First-principles data

A neutral missing tin atom (v_Sn) in a sheet of SnZnTe2 (tin zinc telluride) (supercell size: 36 atoms) was studied in HISS, where its calculated largest energy gap near the Fermi level equals 1.886 eV.

Antimony on the germanium site (Sb_Ge) (next to 5 Se and 1 Te) in Sn3Ge3Se5Te [Cm] (doped with 11.1% antimony) was studied in hybrid DFT (HSE06), where its calculated largest energy gap near the Fermi level equals 0.370 eV and its calculated energy separation between the highest filled and lowest empty states equals 0.000 eV.

Ruthenium on the gallium site (Ru_Ga) in delafossite copper gallium oxide [R-3m] (doped with 14.3% ruthenium) was studied in evGW@r2SCAN, where its calculated largest energy gap near the Fermi level equals 2.121 eV and its calculated energy separation between the highest filled and lowest empty states equals 2.121 eV. Measurements on undoped CuGaO2 (R-3m) find a band gap of 2.55 eV (powder, optical absorption).

Within HISS, neutral hydrogen in an interstitial position (H_i) in AlB6N7 [C2] (supercell size: 56 atoms) is found to have a calculated largest energy gap near the Fermi level of 3.299 eV, a calculated energy separation between the highest filled and lowest empty states of 2.449 eV, a total magnetization of the cell of 1 Bohr magnetons and a largest local magnetic moment (spin contribution) of 0.182 Bohr magnetons.

Within hybrid DFT (HSE06), O substituting for Ge in pyrite-type GeN2 [Pa-3] (1 in 16) is found to have a calculated largest energy gap near the Fermi level of 2.238 eV and a calculated energy separation between the highest filled and lowest empty states of 0.916 eV.

Phosphorus on the oxygen site (P_O) (site 1 of 4) in PbB4O7 (lead tetraborate) [Pmn2_1] (sublattice concentration 1/28) was studied in DFT (r2SCAN) (remark: doubtful), where its calculated largest energy gap near the Fermi level equals 1.211 eV.

Sb substituting for Si in SiO2 [P6322] (1 in 12) was studied in HSEsol, where its calculated largest energy gap near the Fermi level equals 3.074 eV, its calculated energy separation between the highest filled and lowest empty states equals 1.743 eV, its total magnetization of the cell equals 1 Bohr magnetons and its largest local magnetic moment (spin contribution) equals 0.385 Bohr magnetons. In the lab, undoped SiO2 (phase not stated) shows a band gap of 9.0 eV (indirect).

Within DD-r2SCANH, a neutral Br vacancy (1-fold site) in VS2N3Br2 [P-1] (32-atom cell) (remark: doubtful: the cells may be in different spin or electronic states, so their differences needn't come from the stated change) is found to have a calculated largest energy gap near the Fermi level of 1.876 eV and a calculated energy separation between the highest filled and lowest empty states of 1.876 eV.

ordered HfS0.75Se1.25 [Pm] was studied in HSE06+D3(BJ), where its calculated largest energy gap near the Fermi level equals 1.242 eV and its calculated energy separation between the highest filled and lowest empty states equals 1.242 eV.

Within hybrid DFT (HSE06), hafnium on the zirconium site (Hf_Zr) in BaZrO3 (BZO) [R-3c] (sublattice concentration 1/6) is found to have a calculated largest energy gap near the Fermi level of 4.764 eV and a calculated energy separation between the highest filled and lowest empty states of 4.764 eV. In experiments on undoped BaZrO3 (cubic perovskite, Pm-3m), the band gap is 5.3 eV.

Within PBE0+SOC, bismuth on the antimony site (Bi_Sb) in InSb (indium(III) antimonide) [P3m1] (sublattice concentration 1/18) is found to have a calculated largest energy gap near the Fermi level of 0.450 eV and a calculated energy separation between the highest filled and lowest empty states of 0.450 eV. Measurements on undoped InSb (zincblende, F-43m) find a band gap of 0.18 eV (298 K).

Within r2SCAN+D3(BJ)-ATM, Cd substituting for In in InGa5P6 [R3] (1 in 4) is found to have a calculated largest energy gap near the Fermi level of 1.603 eV and a calculated energy separation between the highest filled and lowest empty states of 0.000 eV.